Calculated properties

compound	space group	case	functional	result	lab value
tetragonal lithium cobalt arsenide (LiCoAs)	P4/nmm	(0 0 1) slab, 18.2 Å slab	DFT-PBEsol	surface energy σ 0.44 J/m²	-
GeSi3O8	C2	neutral Si vacancy (site 2 of 2), 24-atom cell	DFT-PBEsol	net spin magnetic moment per cell 4 Bohr magnetons; maximum spin magnetic moment on a single atom 0.761 Bohr magnetons	-
trigonal Al2PAs(11-20) slab	P3m1	5.9 Å slab	DFT-PBE	surface energy σ 0.75 J/m²	-
tetragonal lead titanate	-	-	MACE-MPA-0 (machine-learned potential)	atomic volume 14.4 Å3/atom	volume = 12.62 Å³/atom (298 K, diffraction)